Calculated properties

* delta′-NbN in P63/mmc, (10-10) surface, 7.8 Å film: DFT (PBE) surface formation energy 2.15 J m-2
* trigonal CaGaGeH (11-20) surface in P3m1, 8.3 Å thick: HSE06@PBE theoretical bandgap 1.07 eV
* trigonal SnSi5 in P3m1, Sn-site Bi (BiSn), 1 in every 4 substituted: DFT (PBEsol) length of lattice vector a 3.984 Å, length of lattice vector c 9.725 Å, average distance from the dopant site to its 4 nearest neighbors 2.642 Å, volumetric strain based on volume per atom 0.397 %
* orthorhombic ordered SnS0.5Se0.5 in Amm2: SevenNet-0 (machine-learned potential) (remark: doubtful: it includes the strain energy of another functional's geometry) enthalpy of formation -0.43 eV/atom
* trigonal YAlN2 (11-20) surface in P3m1, 6.9 Å thick: DFT (PBE) (remark: doubtful: it includes the strain energy of another functional's geometry) surface formation energy 0.72 J m-2
* orthorhombic Ga2AlP2As (010) surface in Imm2, 7.8 Å thick: PBE0@PBE EA 3.61 eV
* CaF2-type NiSi2, Si-site As (AsSi), 1 in every 16 substituted: WC (remark: doubtful: it includes the strain energy of another functional's geometry) energy of substitution 0.86 eV
* YF3 in P-3m1: rSCAN theoretical minimum direct energy gap 8.465 eV
* wurtzite AlN in P63mc, (10-10) surface, 13.6 Å film: r2SCAN meta-GGA (remark: doubtful: it includes the strain energy of another functional's geometry) surface formation energy 2.36 J m-2
* SrPb3S2Se2 in R-3m, Ag substituting for Sr, 1 in 4: DFT (PBEsol) energy of substitution 4.63 eV
* thortveitite-type Cd2V2O7 (110) surface, 10.9 Å thick: rSCAN EA 4.61 eV
* rhombohedral ordered AlP0.5Sb0.5 (11-20) surface in R3m, 4.1 Å thick: DFT (PBE) EA 3.66 eV
* Sn2Sb2Se5 in Cm, (010) surface, 11.8 Å film: DFT (PBE) theoretical minimum direct energy gap 0.946 eV
* NiGa2S4 in P-3m1: rev-vdW-DF2 (remark: doubtful: the smearing may have much effect on the result) theoretical bandgap 0.00 eV [measured: optical gap 1.5 eV (trigonal layered, single crystal, reflectance with Kramers-Kronig analysis)]
* ThCr2Si2-type BaRu2As2 in I4/mmm, (101) surface, 4.0 Å film: r2SCAN meta-GGA EA 4.15 eV
* rhombohedral RuCuAl4 in R-3m: DFT (PBEsol) density of states N(E) averaged over approximately E_F ± 0.4 eV 0.392 states/eV per atom
* PbSeO3 in P21/m, (001) surface, 6.4 Å film: DFT (PBEsol) theoretical minimum direct energy gap 3.765 eV [measured: bulk PbSeO3 (P21/m): band gap 3.17 eV]
* rhombohedral AlRu in R-3m: DFT (PBE) density of states N(E) averaged over approximately E_F ± 0.4 eV 0.724 states/eV per atom
* hexagonal Cs2GeCS (11-20) surface in P-6m2, 7.1 Å thick: DFT (PBEsol) E_vac − E_F 3.60 eV
* Sc2YInAl2N6 in P1: HSE06 hybrid DFT theoretical largest energy gap near the Fermi level 3.487 eV, theoretical highest occupied to lowest unoccupied eigenvalue gap 3.487 eV
* monoclinic ordered In0.5Ga0.5S0.75Se0.25 in Pm: DFT (PBEsol) Hill-averaged shear modulus G_H 24.64 GPa, isotropic Young's modulus in the Voigt–Reuss–Hill (VRH) scheme 60.29 GPa, Hill-averaged Poisson ratio 0.223, isotropic aggregate V_P 3.656 km/s, S-wave velocity of the polycrystalline material 2.182 km/s, elastic Debye temperature θ_D 257.3 K
* trigonal HfNb2CN2 in P-3m1: r2SCAN meta-GGA density of states N(E) averaged over approximately E_F ± 0.4 eV 0.350 states/eV per atom
* LaAuAl3 in I4mm, neutral Au vacancy, 25-atom cell, from the pure elements: DFT (PBEsol) formation energy E_f 2.52 eV
* 6R-CaSi2 in R-3m, neutral Si interstitial (Si_i), simulation box of 24 atoms: DFT (PBEsol) density of states N(E) averaged over approximately E_F ± 0.4 eV 0.261 states/eV per atom
* delafossite CuScO2 in R-3m, neutral H in an interstitial position (H_i), simulation box of 28 atoms: revTPSS M_tot per cell 1 μ_B, max. atomic spin moment m_s 0.197 μ_B
* monoclinic TaMoSe4 in Cm: DFT-LDA D(E_F) 0.543 states/eV per atom
* trigonal HfSSe in P3m1, two-dimensional crystal, 2-layer: HSE06 hybrid DFT (remark: doubtful) EA 4.91 eV
* B31 NiSi (001) surface, 14.0 Å thick: vdW-DF-C09 density of states N(E) averaged over approximately E_F ± 0.2 eV 0.405 states/eV per atom
* trigonal ordered Ga0.5Al0.5As0.5Sb0.5 in P3m1, Al-site Ti (TiAl), 1 in every 9 substituted: SevenNet-l3i5 (machine-learned potential) energy of substitution 0.32 eV
* tetragonal Cs2PbCdBr5Cl in P4/mmm: PET-OMat-S (machine-learned potential) bulk modulus B 22 GPa
* trigonal ordered Si0.5Ge0.5 in P3m1, neutral vacancy on the Si sublattice (VSi), simulation box of 36 atoms: DFT (PBEsol) theoretical highest occupied to lowest unoccupied eigenvalue gap 0.000 eV
* Cd2SeTe in P3m1, (11-20) surface, 4.4 Å film: DFT (PBEsol) VBM depth below vacuum 5.67 eV